Simulation summary

rutile NiF2 [P42/mnm], Se atom occupying a F lattice site (Se_F), doped at 1 in 16, biaxially strained by -0.8% in the (001) plane
functional: DFT (PBEsol)
unit-cell edge length a: 4.597 angstrom
unit-cell edge length c: 3.142 angstrom
average bond length at the dopant site (3 nearest neighbors): 2.202 angstrom
relative change in volume per atom: 2.608 %

PbSiGe2 [P3m1]
functional: DFT (PBE)
ΔHf: 0.26 eV per atom

VInB2O6 [R-3]
functional: DFT (PBE)
volume per atom: 10.0 A^3/atom

SnGe2C3 [Cc], P atom occupying a C lattice site (P_C) (site 2 of 3), 1 out of 18
functional: DFT (PBE)
remark: doubtful: it includes the strain energy of another functional's geometry
energy of substitution: 1.03 eV

B3BiAsSb [P3m1], (11-20) face, d_slab = 7.3 Å
functional: DFT (PBEsol)
mean nearest-neighbour distance: 2.145 angstrom
film thickness t from the outermost nuclear positions: 6.352 angstrom
closest atom–atom distance: 2.022 angstrom

WMo [Cmmm], (010) surface, 11.1 Å film
functional: r2SCAN meta-GGA
E_vac − EF: 4.65 eV

CuAgCr2Ti2S8 [Imm2]
functional: r2SCAN meta-GGA
largest local magnetic moment (spin contribution): 2.999 μB
mixing enthalpy with respect to Imma CuCrTiS4 and Imma AgCrTiS4: 7.617 meV per atom

RuNiGe2 [P21], (001) face, d_slab = 4.7 Å
functional: DFT (PBEsol)
remark: doubtful
density of states within about 0.2 eV of the Fermi energy: 0.464 states/eV per atom

GeCo [Pm-3m], (110) face, d_slab = 10.4 Å
functional: DFT (PBE)
E_vac − EF: 4.60 eV

NiSb2 [Pnnm]
functional: DFT (PBEsol)
unit-cell edge length a: 5.144 angstrom
b-axis length: 6.280 angstrom
unit-cell edge length c: 3.833 angstrom
volumetric mass density: 8.106 g/cc
mean nearest-neighbour distance: 2.516 angstrom
closest atom–atom distance: 2.516 angstrom
observed: a = 5.17, b = 6.31, c = 3.83 Å (on the paper's own axes), density 8 g/cm³ (nisbite, calculated from X-ray cell)

ordered Hf0.5Ti0.5O2 [Cm], Nb atom occupying a Ti lattice site (Nb_Ti) (6-fold site), 25% Nb substitution
functional: r2SCAN meta-GGA
calculated max. energy gap near EF: 3.391 eV
calculated energy separation between the highest filled and lowest empty states: 0.108 eV
observed: Hf0.5Ti0.5O2 (orthorhombic, Pbcn): optical gap 3.42 eV (film, annealed, indirect allowed transition, XPS Hf:Ti 0.38:0.62, optical absorption)

SnPtTeSSe2, sheet
functional: SevenNet-0 (machine-learned potential)
in-plane ⟨Y2D⟩: 28.33 N/m

ordered TiSi0.5Ge0.5 [Pmmm], neutral Ge vacancy (V_Ge), 32-atom supercell, referenced to the pure elements
functional: DFT (PBE)
E_form: 2.03 eV

Ti3Nb [I4/mmm]
functional: DFT (PBE)
density of states within about 0.2 eV of the Fermi energy: 1.675 states/eV per atom

Sr3P4 [Fdd2]
functional: PBE0@PBE
calculated Eg (direct): 2.351 eV

BiSbSTe2 [Pm]
functional: r2SCAN meta-GGA
hole conductivity effective mass (directional harmonic mean): 0.109 m0